Simulation summary

Au3 Rh1 Ta4 [I4/mmm]
functional: r2SCAN
theoretical electronic band gap: 0.0 eV

ordered Mg0.25Zn0.75O [P-4m2]
functional: HSE06
theoretical electronic band gap: 2.9 eV
measured: Mg0.25Zn0.75O (alloy, wurtzite, P63mc): band gap 3.8 eV (film, 300 K, optical absorption)

Co2 Hf1 Si2 [I4/mmm], +1.2% shear strain between [100] and [001]
functional: r2SCAN
theoretical electronic band gap: 0.0 eV

Al1 As1 In2 P2 [I-4m2]
functional: HSE06
theoretical electronic band gap: 1.7 eV

post-perovskite CaSnO3
functional: LMBJ
theoretical electronic band gap: 4.7 eV
measured: CaSnO3 (Pnma): optical gap 4.44 eV (at an unstated temperature)

Cl5 Cs2 K1 O1 Zr1 [I4mm]
functional: HSE06
theoretical electronic band gap: 5.1 eV

Ag2HgGeS3Te [Cm], +1.5% biaxial strain in the (001) plane
functional: GW (G₀W₀@r2SCAN)
remark: doubtful
theoretical electronic band gap: 0.7 eV

Al2 Se1 Sn1 [I-42d]
functional: evGW0@r2SCAN
theoretical electronic band gap: 1.7 eV